Calculations on the Zr-Ta-In compound Zr₃Ta₃In₂ (space group I4mm) with DFT-HSE06 yield a computed band gap of 0.0 eV.
With revTPSS, we obtain for the lanthanum lutetium ruthenium oxide LaLuRu₂O₆ (space group R3) a net magnetic moment of 0.2 μB per atom.
Calculations on the hafnium tungsten selenide HfW₂Se₈ (space group P-3m1) with rev-vdW-DF2 yield a density of 6.247 g/cm³, a mean distance to the nearest neighbour of 2.345 Å, a lattice constant a of 7.574 Å, a lattice constant c of 6.302 Å and a mean distance from the Se site to its first shell of neighbours of 2.328 Å.
With PET-OMat-S (machine-learned potential), we obtain for Sr₂CaNAs (space group P4/mmm) (remark: without LO-TO splitting) a highest zone-center phonon frequency of 292 cm⁻¹.
With MACE-MPA-0 (machine-learned potential), we obtain for Ir2AlIn (space group P-3m1) a volume of 15 Å³ per atom.
Calculations on BeCu₂GeS₄ (space group Fmm2) with DFT-r2SCAN yield a volume of 17 Å³ per atom.
Calculations on Cu3AuLi6 (space group C2) with DFT-r2SCAN yield a volume of 14 Å³ per atom.
Calculations on Fe₆Si₃N₂ (space group R-3m) (at 6 GPa) with OFR2 yield a net magnetic moment of 0.4 μB per atom.
Calculations on TlSnSbBr₆ (space group P312) (-3.6% biaxial strain in the (0001) plane, other dimensions held) with DFT-HSE06 yield a computed smallest direct gap of 2.494 eV, an energy relative to the unstrained cell of 13.06 meV/atom and a mean in-plane stress, positive in tension of -1.567 GPa.
When Pu2O3 (P-3m1) is measured, the volume is 15.21 Å³/atom (diffraction). With DFT-HSE06, we obtain for Pu2O3 (space group P-3m1) (remark: doubtful: it relaxed to a cell whose proportions differ from the given one's by over 8%) a volume of 14 Å³ per atom.
Calculations on MoTeSe (space group Pmn2₁) with PET-OMat-S (machine-learned potential) yield a bulk modulus of 93 GPa.
Calculations on the Ni-Au compound Ni₇Au₂ (space group P-62m) with DFT-r2SCAN yield a density of states within about 0.2 eV of the Fermi level of 1.132 states/eV per atom, a spin polarisation near the Fermi level of -72.24 %, an elastic constant C11 of 140.1 GPa, an elastic constant C12 of 270.0 GPa, an elastic constant C13 of 114.6 GPa and an elastic constant C33 of 306.3 GPa.
Calculations on the Mg-La-Cu-Al compound MgLa₂Cu₃Al₄ (space group P-4m2) with r²SCAN+SOC yield a volume of 20 Å³ per atom.
With DFT-r2SCAN, we obtain for HfNb₂Si₃Ge₃ (space group C2) a formation energy of -0.4 eV per atom.
Calculations on the beryllium tin zinc selenide BeSnZnSe₃ (space group P3m1) with DFT-HSE06 yield a computed band gap of 1.2 eV.
Calculations on the In-Co-Sn compound In₂CoSn (space group P6₃/mmc) with DFT-PBEsol yield a density of 8.486 g/cm³, a mean distance to the nearest neighbour of 2.710 Å, a lattice constant a of 4.635 Å, a lattice constant c of 8.568 Å and a mean distance from the In site to its 11 nearest neighbours of 3.014 Å.
With HSE06+D3(BJ), we obtain for Zr₂N₂BrI (space group Pmm2) a formation energy of -1.9 eV per atom.
Calculations on Ti2Nb2CrN5 (space group R-3m) (R-3m order with 29% unlike pairs) with MACE-MPA-0 (machine-learned potential) yield a volume of 10 Å³ per atom.
With DFT-PBEsol, we obtain for NbMo2Pt2Al6 (space group Cm) a density of states within about 0.4 eV of the Fermi level of 0.659 states/eV per atom.
With DFT (LDA), we obtain for the palladium gold antimonide PdAuSb₂ (space group P-3m1) (at 2 GPa) a density of states within about 0.2 eV of the Fermi level of 0.406 states/eV per atom and a mean Fermi velocity of 7.706 10⁵ m/s.
With HSEsol, we obtain for the silver aluminum gallium sulfide Ag₃AlGa₂S₆ (space group P31c) a computed band gap of 2.0 eV.
Calculations on CN6O (space group Pnma) (at 2 GPa) with HSE06+D3(BJ) yield an onset of strong absorption (10 per μm) of 4.823 eV, a reflectance at 589 nm of 10.54 %, a refractive index at 589 nm of 1.961, an extinction coefficient at 589 nm of 0.000, a refractive index at 193 nm of 1.127 and an extinction coefficient at 193 nm of 0.546.
Calculations on the Nb-Co compound NbCo₂ (space group P6₃/mmc) (+1.6% biaxial strain in the (0001) plane, other dimensions held) with HISS yield a net magnetic moment of 1.6 μB per atom.
Calculations on Cd₄Se₃Te (space group Cm) (+2.4% biaxial strain in the (100) plane) with DFT-PBEsol yield a volume of 30 Å³ per atom.
Calculations on PbLiSeF (space group P4/nmm) with PET-MAD-S 1.6 (machine-learned potential) yield a volume of 19 Å³ per atom.
Calculations on the vanadium hafnium sulfide VHfS₄ (space group I-4) (spins ferromagnetic) with HSE12s yield a largest spin moment on one atom of 1.096 μB.
Calculations on CrFeIr2 (space group Pmmm) with DFT-r2SCAN (remark: doubtful: it relaxed to a cell whose proportions differ from the given one's by over 8%) yield a lowest optical phonon at the zone centre (negative if imaginary) of 117.7 cm⁻¹.
Calculations on Be₂Mg₃Se₂Te₃ (space group R3m) (+2% biaxial strain in the (0001) plane) with DFT-HSE06 yield a computed smallest direct gap of 2.330 eV, a hole mass (harmonic mean over directions) of 0.485 m_e, an energy relative to the unstrained cell of 5.481 meV/atom and a mean in-plane stress, positive in tension of 1.645 GPa.
Calculations on the calcium yttrium oxide Ca₆Y₂O (space group Fm-3m) with DFT-HSE06 yield a volume of 34 Å³ per atom.
Calculations on the Pt-Pd-Cu compound Pt₃Pd₂Cu (space group P-3m1) (at 3 GPa) with EAM (force field) yield a volume of 14 Å³ per atom.
With DFT-PBEsol, we obtain for the nickel vanadium antimonide NiVSb₂ (space group P6₃/mmc) a bulk modulus of 126 GPa.
With rVV10, we obtain for Si2H8N2 (space group P21/c) (at 2 GPa) a mean electron effective mass of 0.60 electron masses.